AgMg₃Ca₄Sr₄ (P1) was studied in SCAN+rVV10, where its calculated VBM–CBM gap equals 0.00 eV.
SO₃ (sulfuric anhydride) (P2₁/c) was studied in HSE06+D3(BJ), where its calculated VBM–CBM gap equals 7.50 eV.
Sn₂CdZnO₆ (R3) was studied in HSE06@PBE, where its calculated VBM–CBM gap equals 2.68 eV.
ScSi₂ (scandium disilicide) (Cmcm) (keeping the ScGe₂ lattice) was studied in HSE06, where its calculated VBM–CBM gap equals 0.00 eV.
Ga₃InS₄ (R3m) (at 8 GPa) was studied in HSE06+D3(BJ), where its calculated VBM–CBM gap equals 1.66 eV.
Within HSE06, Ge₄Se₃Te (Pm) (+1.6% uniaxial deformation along [010], cell otherwise fixed) is found to have a calculated VBM–CBM gap of 1.21 eV.
Zr₃Ge₄ (Cmcm) (biaxial ε_∥ = +1%, (100) plane) was studied in PBEsol, where its calculated VBM–CBM gap equals 0.00 eV.
Within HSE06, EuHCl (europium hydride chloride) (P4/nmm) (+1% uniaxial strain parallel to [110]) is found to have a calculated VBM–CBM gap of 1.99 eV.
Zn₅MgS₆ (C222) (-3% uniaxial strain parallel to [001]) was studied in r2SCAN, where its calculated VBM–CBM gap equals 2.83 eV.
hexagonal zinc telluride (P6₃mc) (-2% uniaxial strain parallel to [112̄0]) was studied in GLLB-SC, where its calculated VBM–CBM gap equals 1.82 eV. Experiment gives ZnTe (P63mc) a band gap of 2.3 eV (nanostructure, micro-photoluminescence of single nanowires at room temperature).
Within DD-RSH-CAM, UAg₂O₄ (I4/mmm) is found to have a calculated VBM–CBM gap of 3.59 eV.
Within GLLB-SC, Zn₃HgS₄ (P3m1) is found to have a calculated VBM–CBM gap of 1.87 eV.